{"compound": "MgGeBi2", "space_group": "P-3m1", "method": "r2SCAN+rVV10", "cell volume per atom [Å³/atom]": 28.2}
{"compound": "Mg2Ni2H", "space_group": "Cmce", "method": "r²SCAN", "cell volume per atom [Å³/atom]": 11.5}
{"compound": "VSiF7", "space_group": "P-3", "method": "r2SCAN+U+rVV10", "cell volume per atom [Å³/atom]": 14.7}
{"compound": "CaMnAl2O6", "space_group": "P21/c", "method": "r2SCAN+U", "cell volume per atom [Å³/atom]": 9.8}
{"compound": "ZnMo2O5", "space_group": "P-1", "method": "r²SCAN", "cell volume per atom [Å³/atom]": 11.4}
{"compound": "CaNiC", "space_group": "P21/m", "system": "spin-paired calculation", "method": "r²SCAN", "cell volume per atom [Å³/atom]": 14.8}
{"compound": "Ti5W", "space_group": "C2/m", "method": "LDA", "cell volume per atom [Å³/atom]": 15.7}
{"compound": "LiTcN2", "space_group": "R3m", "method": "r²SCAN", "cell volume per atom [Å³/atom]": 9.1}
{"compound": "BaTa5Ni3", "space_group": "R-3m", "method": "r²SCAN", "cell volume per atom [Å³/atom]": 17.9}
{"compound": "RaAg2Au4", "space_group": "Pmc21", "method": "r²SCAN", "cell volume per atom [Å³/atom]": 22.2}
{"compound": "thulium(III) sulfide", "space_group": "Pnma", "method": "r²SCAN", "cell volume per atom [Å³/atom]": 20.6, "expt.": "Tm2S3 (R-3c): volume = 24.11 Å³/atom (diffraction)"}
{"compound": "GeSb2Se6", "space_group": "P-1", "method": "r2SCAN+rVV10", "cell volume per atom [Å³/atom]": 28.2}
{"compound": "MgMo2O4", "space_group": "P2/m", "method": "r2SCAN+U", "cell volume per atom [Å³/atom]": 11.7}
{"compound": "NiScAlS4", "space_group": "Imma", "method": "r2SCAN+rVV10", "cell volume per atom [Å³/atom]": 18.7}
{"compound": "LuTcN3", "space_group": "Pnma", "method": "r²SCAN", "cell volume per atom [Å³/atom]": 11.1}
{"compound": "MgZr2SnO6", "space_group": "Pc", "method": "r2SCAN+rVV10", "cell volume per atom [Å³/atom]": 12.6}
{"compound": "ZnNi2GeO5", "space_group": "P63/mmc", "method": "r2SCAN+U", "cell volume per atom [Å³/atom]": 9.9}
{"compound": "YRuVO6", "space_group": "P-1", "method": "r2SCAN+rVV10", "cell volume per atom [Å³/atom]": 11.3}
{"compound": "MgHfMn2", "space_group": "P4/mmm", "method": "r²SCAN", "cell volume per atom [Å³/atom]": 18.1}
{"compound": "chalcopyrite LiGaTe2", "space_group": "I-42d", "method": "r2SCANh", "cell volume per atom [Å³/atom]": 29.9}
{"compound": "Al2O2(CO3)", "space_group": "Pca21", "method": "r2SCAN+rVV10", "cell volume per atom [Å³/atom]": 10.2}
{"compound": "TaCo2As3", "space_group": "P-6m2", "method": "r2SCAN+rVV10", "cell volume per atom [Å³/atom]": 15.2}
{"compound": "NaPdZn", "space_group": "P4122", "method": "r²SCAN", "cell volume per atom [Å³/atom]": 17.4}
{"compound": "iron(II) molybdate", "space_group": "I41md", "method": "HSE06", "cell volume per atom [Å³/atom]": 10.8}